Simulation summary

At the rVV10 level, selenium (Se) (Cmme) (remark: doubtful: it relaxed to a cell whose proportions differ from the given one's by over 8%) shows a computed smallest direct gap of 0.124 eV. Experimentally, Se (P3221) has a smallest direct gap of 1.95 eV (at an unstated temperature).

According to LDA+SOC, Al1 In1 P2 (P-4m2) ((100) biaxial strain, ε = -3%) has a computed smallest direct gap of 0.862 eV. As measured, Al0.5In0.5P (alloy, F-43m) has a smallest direct gap of 2.69 eV (film, 5 K).